Calculated properties

Task: estimate the PBE+D3 result for rock-salt magnesium telluride.
Answer: volume per atom 26.3 Å³/atom
In experiments on MgTe (P63mc), the volume is 33.00 Å³/atom (diffraction).

Q: What does PET-OMAD-S+D3(BJ) (machine-learned potential) give for monoclinic GaB₅N₃Sb₃ in C2 (under 1.5 GPa)?
A: The volume per atom is 16.4 Å³/atom.